| formula | space group | method | remark | result | experimental value |
|---|---|---|---|---|---|
| IrFe$_{2}$Li$_{3}$As$_{3}$ | Pmmn | r2SCAN meta-GGA | - | maximum magnetic moment on an individual atom 2.79 Bohr magnetons; saturation magnetic polarisation J$_{s}$ 0.00 T; unsigned degree of spin polarisation at E$_{F}$ 0.00 %; energetic preference for ferromagnetism over the lowest-lying alternative ordering -112 meV per magnetic atom | - |
| Ge$_{3}$MoN$_{3}$ | P4/nmm | r2SCAN meta-GGA | - | maximum magnetic moment on an individual atom 0.26 Bohr magnetons; saturation magnetic polarisation J$_{s}$ 0.00 T; unsigned degree of spin polarisation at E$_{F}$ 0.00 % | - |
| NdHfAl2 | P-3m1 | r2SCAN meta-GGA | 4f moments left out; the magnetic order is undecided | maximum magnetic moment on an individual atom 0.29 Bohr magnetons; saturation magnetic polarisation J$_{s}$ 0.02 T; unsigned degree of spin polarisation at E$_{F}$ 19 %; energetic preference for ferromagnetism over the lowest-lying alternative ordering 0.0 meV per magnetic atom | - |
| NbLi$_{5}$O$_{4}$ | Pmmn | r2SCAN meta-GGA | - | maximum magnetic moment on an individual atom 0.70 Bohr magnetons; saturation magnetic polarisation J$_{s}$ 0.00 T; energetic preference for ferromagnetism over the lowest-lying alternative ordering -4 meV per magnetic atom | - |
| Al$_{3}$NiO$_{6}$ | R3 | r2SCAN meta-GGA | - | maximum magnetic moment on an individual atom 0.86 Bohr magnetons; saturation magnetic polarisation J$_{s}$ 0.13 T; energetic preference for ferromagnetism over the lowest-lying alternative ordering 1 meV per magnetic atom | - |
| Cd$_{4}$CuO$_{5}$ | P$\bar{1}$ | r²SCAN+U | - | maximum magnetic moment on an individual atom 0.67 Bohr magnetons; saturation magnetic polarisation J$_{s}$ 0.00 T; energetic preference for ferromagnetism over the lowest-lying alternative ordering -1 meV per magnetic atom | - |
| AgCu$_{5}$Co$_{4}$La$_{2}$ | Cmmm | r2SCAN meta-GGA | the magnetic order is undecided | maximum magnetic moment on an individual atom 1.78 Bohr magnetons; saturation magnetic polarisation J$_{s}$ 0.35 T; unsigned degree of spin polarisation at E$_{F}$ 31 %; energetic preference for ferromagnetism over the lowest-lying alternative ordering 1 meV per magnetic atom | - |
| NbTeF$_{2}$ | C2/m | r²SCAN+rVV10 | - | maximum magnetic moment on an individual atom 0.51 Bohr magnetons; saturation magnetic polarisation J$_{s}$ 0.00 T; energetic preference for ferromagnetism over the lowest-lying alternative ordering -1 meV per magnetic atom | - |
| Ga$_{2}$In$_{2}$FeZnO$_{7}$N | P3m1 | r²SCAN+U | - | maximum magnetic moment on an individual atom 3.82 Bohr magnetons; energetic preference for ferromagnetism over the lowest-lying alternative ordering -199 meV per magnetic atom | - |
| Co$_{2}$GeO$_{5}$ | Pnma | r²SCAN+U | - | maximum magnetic moment on an individual atom 2.78 Bohr magnetons; saturation magnetic polarisation J$_{s}$ 0.52 T; energetic preference for ferromagnetism over the lowest-lying alternative ordering 4 meV per magnetic atom | - |
| ZnMnCaP$_{2}$ | P2/m | r2SCAN meta-GGA | - | maximum magnetic moment on an individual atom 3.84 Bohr magnetons; saturation magnetic polarisation J$_{s}$ 0.00 T; energetic preference for ferromagnetism over the lowest-lying alternative ordering -275 meV per magnetic atom | - |
| Fe$_{3}$Y | R$\bar{3}$m | r2SCAN meta-GGA | - | maximum magnetic moment on an individual atom 2.69 Bohr magnetons; saturation magnetic polarisation J$_{s}$ 1.20 T; unsigned degree of spin polarisation at E$_{F}$ 47 %; energetic preference for ferromagnetism over the lowest-lying alternative ordering 92 meV per magnetic atom | ordered moment = 1.77 μB (polycrystal, for Fe, 2 K, mean over Fe sites), saturation moment per atom = 1.33 μB (2 K, SQUID magnetometry) |
| Mn$_{5}$Mo$_{3}$Hf$_{4}$ | P$\bar{6}$m2 | r2SCAN meta-GGA | - | maximum magnetic moment on an individual atom 3.27 Bohr magnetons; saturation magnetic polarisation J$_{s}$ 0.00 T; unsigned degree of spin polarisation at E$_{F}$ 0.00 %; energetic preference for ferromagnetism over the lowest-lying alternative ordering -193 meV per magnetic atom | - |
| copper dioxide | Pbca | r²SCAN+U | - | maximum magnetic moment on an individual atom 0.63 Bohr magnetons; saturation magnetic polarisation J$_{s}$ 0.00 T; energetic preference for ferromagnetism over the lowest-lying alternative ordering -38 meV per magnetic atom | - |
| FeTeSe | Pmn2$_{1}$ | r2SCAN meta-GGA | - | maximum magnetic moment on an individual atom 3.17 Bohr magnetons; saturation magnetic polarisation J$_{s}$ 0.00 T; unsigned degree of spin polarisation at E$_{F}$ 0.00 %; energetic preference for ferromagnetism over the lowest-lying alternative ordering -11 meV per magnetic atom | - |
| MnCoAs | P-62m | r2SCAN meta-GGA | - | maximum magnetic moment on an individual atom 3.67 Bohr magnetons; saturation magnetic polarisation J$_{s}$ 1.27 T; unsigned degree of spin polarisation at E$_{F}$ 5 %; energetic preference for ferromagnetism over the lowest-lying alternative ordering 9 meV per magnetic atom | - |